Computed values

AlF4K (P4/mbm, no. 127), neutral Al-site vacancy, 24-atom cell by GGA-PBEsol -> net spin moment of the cell 3 μB, largest spin moment on one atom 0.618 μB
AlCMn3 (Pm-3m, no. 221) by GGA-PBEsol -> magnetic moment 0.75 μB per atom; vs measured: saturation moment per atom 0.726 μB (powder, 77 K, Faraday balance)
O3PbSn2 (P2_1/m, no. 11), sheet, 2 layers by PBE+D3(BJ) -> cleavage energy 0.51 J/m²
CrNaSe2(11-20) surface (R-3m, no. 166), 5.6 Å film by GGA-PBEsol -> work function 4.00 eV
SSeW (P-6m2, no. 187), Bi-for-S substitution (site 2 of 2), 1 in 12 by PBE+D3(BJ) -> largest spin moment on one atom 0.158 μB
Al3NiRu(100) surface (I4mm, no. 107), 10.7 Å film by r2SCAN meta-GGA -> surface energy 2.48 J/m²
VWSi4 (Cmmm), (010) surface, 3.9 Å film by GGA-PBE (remark: doubtful: it includes the strain energy of another functional's geometry) -> surface energy 2.29 J/m²
GaTe, neutral Te-site vacancy in a sheet, 36-atom cell by RPBE (remark: doubtful) -> electron affinity 4.24 eV
antifluorite Li2S (Fm-3m, no. 225) by PET-OMAD-S (machine-learned potential) -> volume 15.0 Å³ per atom; vs measured: volume 15.62 Å³/atom (diffraction)
AlGaInP3 (P3m1, no. 156), Si-for-P substitution (next to 1 Ga and 3 In), 1 in 12 by GGA-PBEsol (remark: doubtful: the moment doesn't fit the electron count, so bands are partly filled on this k-mesh) -> computed widest gap near the Fermi level 0.408 eV, computed gap between filled and empty levels 0.000 eV
BN, O substituting for N in a sheet, 1 in 16 by r2SCAN meta-GGA -> net spin moment of the cell 1 μB, largest spin moment on one atom 0.040 μB
AlFe (Pm-3m, no. 221) by LDA (VWN) -> magnetic moment 0.33 μB per atom
In2GaAlP4 (R3m), Hg substituting for Al, 1 in 4 by GGA-PBE -> lattice constant a 4.061 Å, lattice constant c 40.09 Å, mean distance from the doped site to its 4 nearest neighbours 2.562 Å, change in volume per atom 1.250 %
GeSSeSn (Pm, no. 6), sheet, 2 layers by HSE06@PBE (remark: doubtful) -> ionization energy 5.15 eV
Al2AsIn2P3 (Amm2, no. 38) by GGA-PBEsol -> electron effective mass 0.31 electron masses
AsSbSe3 (Pnma), neutral As vacancy, 40-atom cell, from the pure elements by rVV10 -> formation energy 1.93 eV